DFT results

Calculations on tellurium dioxide (P-421m, no. 113) with GW (G0W0@HSE06) yield a calculated minimum vertical band gap of 5.854 eV. Measurements on TeO2 (alpha-TeO2 (paratellurite), P41212) find a smallest direct gap of 3.79 eV (powder, diffuse reflectance spectroscopy).
With PBEsol, we obtain for Ga2TaBiO8 (Cmmm, no. 65) (external pressure of 6 GPa) a calculated minimum vertical band gap of 0.290 eV.
With PBE0, we obtain for Cd3HgSe4 (Pm, no. 6) (-3.6% isotropic strain within the (100) plane) a calculated minimum vertical band gap of 1.667 eV.
Calculations on Na5CuO2Te (P4/mmm, no. 123) (sheared by +3.6% between the [100] and [001] axes) with r2SCAN (remark: doubtful: the cell may not be fully relaxed) yield a calculated minimum vertical band gap of 2.036 eV.